rutile-type silicon dioxide | HSEsol | calculated band gap E_g: 7.7 eV; vs experiment: optical gap = 8.75 eV (single crystal, 290 K, optical absorption threshold)
FeCo5 in Cmmm, (010) surface, 15.8 Å film | PBEsol+DMFT | calculated band gap E_g: 0.0 eV
Fe2 Mo1 Pt3(1 0 1) in P4/mmm, 10.5 Å slab | r²SCAN | calculated band gap E_g: 0.0 eV
Ag1 Cu5 Pt4(1 0 1) in P4/mmm, 8.1 Å slab | HSE06 | calculated band gap E_g: 0.0 eV
Ag1 Ge2 La2 Pd1(11-20) in P-6m2, 4.4 Å slab | WC | calculated band gap E_g: 0.0 eV
Cd2 O1 S1(0 1 0) in Cm, 9.7 Å slab | r²SCAN | calculated band gap E_g: 1.2 eV
Hf1 Mg1 Sb1(0 0 1) in P4/nmm, 7.3 Å slab | r²SCAN | calculated band gap E_g: 0.0 eV
LaSnSbO6 in P312, (11-20) surface, 10.7 Å film | HSE06 | calculated band gap E_g: 4.1 eV
Gd1 O4 Sr2(1 0 0) in Pbam, 9.2 Å slab | HSE06 (remark: doubtful: the cells may be in different spin or electronic states, so their differences needn't come from the stated change) | calculated band gap E_g: 0.5 eV
Hf2 Mo1 Pt1 Si2 in Pmc2_1 | r²SCAN | calculated band gap E_g: 0.0 eV
Co1 Ir3 in Imm2 | HSE06 | calculated band gap E_g: 0.0 eV
KGdPdO3 in C2/m, (100) surface, 6.3 Å film | HSE06 | calculated band gap E_g: 2.3 eV
Fr2 I3 K1 in P-3m1 | DD-PBE0 | calculated band gap E_g: 5.7 eV
Ni1 Y2 Zn1(1 1 0) in P4/mmm, 4.8 Å slab | HSE06 | calculated band gap E_g: 0.0 eV
F3 In1 Mn1(1 0 0) in C2/m, 10.8 Å slab | r²SCAN (remark: not the ground state) | calculated band gap E_g: 2.2 eV
Ba2 Ca1 Cu2 O6 Zn1 in P4/mmm | r²SCAN | calculated band gap E_g: 0.0 eV
FeF2 in Pbcn, (010) surface, 11.5 Å film | r²SCAN (remark: not the ground state; doubtful: the run may have ended in a false, metastable or unconverged electronic or spin state) | calculated band gap E_g: 0.5 eV
Au1 La1 S2(0 1 0) in C2/m, 11.5 Å slab | mTASK | calculated band gap E_g: 2.5 eV
gallium tantalate (GaTaO4) in C2/m, (1 1 0)-oriented surface, 7.2 Å slab | r²SCAN | calculated band gap E_g: 4.3 eV; vs experiment: bulk GaTaO4 (P2/c): band gap = 4.61 eV (powder, diffuse reflectance)
Mg2Cd4S2Te3Se in C2 | HSE06 | calculated band gap E_g: 0.3 eV
Ag1 La1 Pb1 in P6_3mc | LDA | calculated band gap E_g: 0.0 eV
Ge1 Y1 Zr1(0 0 1) in I4/mmm, 7.9 Å slab | vdW-DF3-opt1 | calculated band gap E_g: 0.0 eV
Ga2 S1 Te2(1 0 0) in Imm2, 12.3 Å slab | HSE06 | calculated band gap E_g: 2.4 eV
MgO in Cm | HSE06 | calculated band gap E_g: 5.2 eV; vs experiment: MgO (magnesia, Fm-3m): band gap = 7.8 eV